Simulation summary

PBEsol gives high tridymite (silica) ((0001) plane strained biaxially by -1.2%) a conduction-band effective mass of 0.60 m₀. In the lab, SiO2 (amorphous) shows an electron mass of 0.5 m_e (film, tunnelling effective mass, thermally grown thin oxide, Fowler-Nordheim tunnelling).
PBE gives FeAg12Cd3 (#25) a ΔHf of 0.05 eV/atom.
r2SCAN predicts that BaMgB8 (#31) (keeping the CaMgB8 lattice) has a DOS within ~0.4 eV of EF of 0.053 states/eV per atom.
rVV10 gives MnNiAl2 (#123) a magnetization M of 0.23 μ_B/atom. In the lab, Ni0.5Mn0.5Al (alloy, Pm-3m) shows a saturation moment per atom of 0.385 μB (4 K, vibrating sample magnetometry).
r2SCAN gives KLaHf2O6 (#123) a ΔHf of -3.65 eV/atom.
PBE gives Li2TaNbS6 (#146) a lattice parameter along the a axis of 6.323 Å, a c-axis lattice parameter of 16.91 Å, a density of 4.085 g/cm^3 and an average nearest-neighbor distance of 2.376 Å.
HSEsol gives ScGe2SbTe5 (P3m1) a calculated band gap of 0.65 eV.
MACE-MPA-0+D3(BJ) (machine-learned potential) gives B6As5N (#157) a bulk modulus B0 of 150 GPa.
r2SCAN+rVV10 gives InBN2 (#187) a DOS within ~0.2 eV of EF of 0.103 states/eV per atom.
PBEsol predicts that Pb3Zr2SnO9 (#6) has an average volume per atom of 14.3 Å³ per atom.
PET-MAD-S 1.6 (machine-learned potential) predicts that Mg5HgSe2Te4 (#156) has a lowest zone-center optical phonon frequency (negative if imaginary) of 19.12 cm^-1.
SevenNet-l3i5 (machine-learned potential) predicts that TiSiC2 (#156) has a bulk modulus B0 of 169 GPa.
PBE gives PbBi (#12) a DOS within ~0.2 eV of EF of 0.551 states/eV per atom.
PBE+D3(BJ) gives GaAlAs2 (#156) (at 1.5 gigapascals) an average volume per atom of 22.5 Å³ per atom.
LDA gives Ga4Te2SeS (#156) (12% unlike-species pairs, P3m1 ordering) a ΔHf of -0.42 eV/atom.
r2SCAN gives Tl2Ga2SeTe3 (#42) a calculated smallest direct gap of 0.623 eV.
LDA+SOC predicts that GeHfO3 (#221) has a calculated band gap of 1.39 eV.
PBE predicts that Cd3SSeTe (#1) (71% unlike-species pairs, Cm ordering) has an average volume per atom of 30.5 Å³ per atom.
PET-OMAD-S (machine-learned potential) predicts that Li4PdCdPb2 (#160) has a G_Hill of 15.55 GPa, a polycrystalline Young's modulus (Hill) of 41.95 GPa, an elastic stiffness constant C11 of 84.10 GPa, an elastic stiffness constant C12 of 33.88 GPa, an elastic stiffness constant C13 of 21.44 GPa and an elastic stiffness constant C33 of 94.25 GPa.
r2SCAN gives a nanosheet of Ga4Se3S (remark: doubtful) a direction-averaged hole mass mh (harmonic mean) of 2.937 m₀.
PET-MAD-S 1.6+D3(BJ) (machine-learned potential) predicts that InGaS2 (#160) has an elastic stiffness constant C44 of 11.32 GPa.
MACE-MPA-0 (machine-learned potential) gives AuAlTe2 (#156) ((0001) plane strained biaxially by -1.2%) an average volume per atom of 31.2 Å³ per atom.
r2SCAN+rVV10 gives PbSi2S (Cm) (at 3 GPa) a calculated band gap of 0.00 eV.
MACE-MPA-0 (machine-learned potential) gives Mg3Zn2CdSe6 (#157) an average volume per atom of 26.5 Å³ per atom.
HSE06@PBE gives PbSnO2 (P4mm) (+1% uniaxial strain along [110]) a calculated band gap of 1.28 eV.
PBEsol gives Pt6GaAl (#123) (at 1.5 gigapascals) an average volume per atom of 14.5 Å³ per atom.
HSEsol gives SiGe (#187) (ε = +1.6% along [11-20], all other strain components zero) a calculated band gap of 0.49 eV. Experiment gives Si0.5Ge0.5 (alloy, amorphous) an optical gap of 1.45 eV (film, hydrogenated a-Si,Ge:H, about 50 at.% Ge, glow discharge, Tauc plot).
PBEsol gives In2Ga3AlSb6 (Pmm2) a ΔHf of -0.09 eV/atom.
LDA predicts that In2GaAlN4 (#156) ((0001) plane strained biaxially by +0.5%) has a conduction-band effective mass of 0.10 m₀.
PBEsol+D3(BJ) gives Al3InN4 (#221) (at 9 gigapascals) a conduction-band effective mass of 0.36 m₀.
GW (G0W0 from PBE) gives In2PAs (#156) (uniaxial strain ε = -1% along [0001]) a calculated smallest direct gap of 0.656 eV.
PBEsol gives AgPd6AuSn4 (#12) ((001) plane strained biaxially by +2%) a lattice parameter along the a axis of 14.06 Å, a lattice parameter b of 4.641 Å, a c-axis lattice parameter of 7.782 Å, a density of 11.50 g/cm^3, an average nearest-neighbor distance of 2.713 Å and a shortest Ag–neighbor distance in the first coordination shell of 2.830 Å.